First-principles data

CsNa(BF4)2 in R-3 by DFT (r2SCAN) -> electronic permittivity 1.79, lowest optical vibration 54 cm⁻¹, highest vibration at Γ, with the longitudinal shift 1143 cm⁻¹, polar coupling factor 1/ε∞ − 1/ε0 0.320
YCd3 in Fm-3m by phonons alone in r²SCAN, at 300 K -> mean free path of electrons at 300 K in r2SCAN 10.9 nm
IrPS in P213 by DFT (r2SCAN) -> calculated least direct gap 2.61 eV
Cs2CaSnO4 (cesium calcium tin oxide) in Cmc21 by DFT (r2SCAN) -> formation energy -2.0 eV/atom
Nb2In7C (niobium indium carbide) in R-3m by DFT (r2SCAN) -> volume 22 Å³/atom
Li4CaSn4Te7 in P3m1 by r²SCAN+rVV10 -> calculated Kane energy of the transition across the least direct gap 0.33 eV
intermetallic Na2Pt in I4/mcm by DFT (r2SCAN) -> volume 23 Å³/atom
TiSiTe in P4/nmm by r²SCAN+rVV10 -> calculated band gap 0.0 eV
CdClF in P4/nmm by hybrid DFT (HSE06) -> calculated least direct gap 4.07 eV
rock-salt TlCl in Fm-3m, carriers: electrons by full matrix elements in PBEsol, on HSE06's bands -> electron mobility from full matrix elements 41 cm²/(V s)
CaCdO2 (calcium cadmium oxide) in P4/mmm by hybrid DFT (HSE06) -> calculated least direct gap 2.79 eV [measured: Cd0.5Ca0.5O (alloy, Fm-3m): optical gap = 2.83 eV]
ScHfCuZn in P4mm by DFT-PBEsol -> volume 17 Å³/atom
CaCu5-type SrCu5 in P6/mmm by r²SCAN, for the best-conducting or the mean polarisation -> energy of the lowest plasmon for the best-conducting or the mean polarisation 7.15 eV
BaPbTi2O6 (barium lead titanium oxide) in Amm2 by DD-r²SCANH with spin-orbit coupling -> excess of the least direct gap over the band gap by DD-r2SCANH 0.23 eV
thallium indium sulfide-III in P63/mmc by r²SCAN+rVV10 -> volume 24 Å³/atom [measured: volume = 23.63 Å³/atom (diffraction)]
Rh3PtP2 (rhodium platinum phosphide) in P-4m2 by DFT (r2SCAN) -> magnetic moment 0.0 μB/atom